First-principles data

Pb<sub>3</sub>Ge<sub>5</sub> in Pm, same cell size and shape as Sn<sub>3</sub>Ge<sub>5</sub> | PBE | mean density of states in a window of roughly ±0.2 eV centred on E<sub>F</sub> 0.429 states/eV per atom
SbB3N4 in Pmm2 | PBE+D3(BJ) | mass density 3.332 g/cc | average distance from each atom to its closest neighbor 1.481 Å | length of lattice vector a 2.638 Å | cell length b 6.462 Å | c 6.145 Å | average distance from the Sb site to its 3 nearest neighbors 2.233 Å
MoCrGe<sub>2</sub>S<sub>2</sub> in P2/m, (001) in-plane biaxial strain of -1.5% | PBEsol | magnetic moment 0.00 μB per atom
AgAlSSe in Cc | PBE | V/N 23.4 Å³ per atom
ordered Ga<sub>2</sub>Se<sub>0.5</sub>Te<sub>2.5</sub> in R-3m | rev-vdW-DF2 | V/N 25.9 Å³ per atom
zinc-blende Si<sub>0.5</sub>Ge<sub>0.5</sub> | GFN1-xTB (tight binding) (remark: without LO-TO splitting) | highest-frequency Γ mode without LO–TO splitting 332 cm^-1; vs experiment: Si0.5Ge0.5 (diamond-type random alloy, Fd-3m): highest zone-centre phonon 490 cm⁻¹ (film, 300 K, Raman scattering)
ordered Cd<sub>0.5</sub>Zn<sub>0.5</sub>Se in P-4m2 | PBE | minimum optical phonon frequency ω<sub>min</sub> at the Γ point (imaginary modes negative) 51.29 cm^-1
GeSi2 in C2/m, +1.2% uniaxial strain along [100] | optB86b-vdW | E<sub>strain</sub> 1.461 meV per atom | uniaxial stress σ (positive in tension) 1.860 GPa
Ba<sub>2</sub>TiSnO<sub>6</sub> in Fm-3m | MACE-MPA-0 (machine-learned potential) | heat of formation -2.78 eV/atom
Cu<sub>4</sub>InAu<sub>3</sub>Sn<sub>4</sub> in P4mm | PBE | length of lattice vector a 4.287 Å | c 12.75 Å | mass density 10.16 g/cc | average distance from each atom to its closest neighbor 2.733 Å | shortest bond length from Au to its first coordination sphere 2.697 Å | longest center-to-vertex distance in the Au coordination polyhedron 3.326 Å
Sc<sub>2</sub>Ni<sub>2</sub>SnTe in R3m | PBEsol | length of lattice vector a 4.281 Å | c 20.97 Å | mass density 6.792 g/cc | average distance from each atom to its closest neighbor 2.583 Å
ZrSSe in P3m1 | r²SCAN+rVV10 | V/N 24.3 Å³ per atom
CsTlP<sub>2</sub>S<sub>6</sub> in Imm2, (100) in-plane biaxial strain of -2.4% | PBEsol | length of lattice vector a 7.136 Å | cell length b 8.845 Å | c 8.160 Å | mass density 3.815 g/cc | average distance from each atom to its closest neighbor 2.286 Å | shortest bond length from S to its first coordination sphere 1.981 Å
TiNb in I4<sub>1</sub>/amd | PET-MAD-S 1.6 (machine-learned potential) | heat of formation 0.06 eV/atom
HfTi<sub>5</sub>C<sub>3</sub>N<sub>3</sub> in Cm | WC (remark: doubtful: it includes the strain energy of another functional's geometry) | heat of formation -1.41 eV/atom
BiGaSe<sub>2</sub>Te in R3m | r²SCAN+rVV10 | calculated band gap 0.34 eV